formula, space group, system, method, remark, calculated band gap [eV], measured
Na2UTe2O10, "C2/m, no. 12", -, DFT-HSE06, -, 4.00, -
AlSb2Se2Cl4, "P-1, no. 2", -, DFT-HSE06, -, 1.58, -
Cd2Sn2Sb3P, "C2, no. 5", -, DFT-HSE06, -, 0.35, -
TlGa32Al15O72, "P3, no. 143", -, DFT-HSE06, -, 4.88, -
PKU-5 (Al4B6O15), -, -, DFT-r2SCAN, -, 6.59, -
RbTaI6, "R-3, no. 148", -, DFT-HSE06, -, 1.71, -
Cu8In4Al4OS15, P1, no spin, HSEsol, -, 1.96, -
CuGeAsS, "Pmn2_1, no. 31", -, DFT-HSE06, -, 0.85, -
rock-salt MgS, "Fm-3m, no. 225", -, DFT-HSE06, -, 3.82, -
PbS2, "P4_2/nmc, no. 137", start: HSE06, GW (G0W0@HSE06), -, 0.84, -
ordered Zr0.75Ti0.25O2, "Fmm2, no. 42", ISPIN = 1, DFT-r2SCAN, -, 3.85, -
TlHoTe2, "R-3m, no. 166", -, r²SCAN+rVV10, 4f levels left out, 0.74, -
LiZn2AlSe4, "I-42m, no. 121", -, DFT-HSE06, -, 3.06, -
alpha-Ga4GeO8, "C2/m, no. 12", start: r²SCAN, GW (G0W0@r²SCAN), -, 4.99, -
MgTa2O6, "Pm-3, no. 200", -, DFT-HSE06, -, 4.52, MgTa2O6 (P42/mnm): band gap = 4.28 eV (absorption edge in optical transmission)
Ag3AsS4, "Pmn2_1, no. 31", -, an optimally tuned hybrid with spin-orbit coupling, -, 1.87, -
AgMgGaTe3, "Cm, no. 8", -, G0W0 with spin-orbit coupling, -, 1.19, -
alpha-AgVO3, C2/c, -, DD-RSH-CAM with spin-orbit coupling, -, 4.44, -
stillwellite-type BaBPO5, -, -, DFT-HSE06, -, 7.53, -
CaTe3O8, "C2/c, no. 15", -, r²SCAN+rVV10, -, 2.87, -
cubic perovskite CsCaCl3, -, -, DFT-HSE06, -, 6.85, -
K2HgGeTe4, "I-42m, no. 121", -, DFT-HSE06, -, 1.03, -
Sr5Ta4O15, "P-3m1, no. 164", -, DFT-HSE06, -, 4.48, "band gap = 4.51 eV (powder, optical absorption)"
PbZrO3, I4/m, -, HSEsol, -, 3.24, -
Sr2PtAgSn2, "Pmc2_1, no. 26", -, r²SCAN+rVV10, -, 0.00, -
SrAg2SnS4, "I222, no. 23", -, DFT-HSE06, -, 1.15, -
La2CrO6, C2/c, -, DFT-HSE06, -, 3.29, "band gap = 2.39 eV (powder, diffuse reflectance absorption edge)"
TlBi11In20Se48, "F222, no. 22", -, HSEsol, -, 1.30, -
BaPbTi2O6, "Amm2, no. 38", -, DFT-HSE06, -, 3.46, -
ZrS3, "P2_1/m, no. 11", -, r²SCAN+D4, -, 1.47, "optical gap = 2.17 eV (monoclinic, single crystal, optical transmission)"
delta-RbPbI3, -, -, DFT-HSE06, -, 3.13, -
Ca7Ag16ZnSe16, Cm, no spin, r²SCANh, -, 1.36, -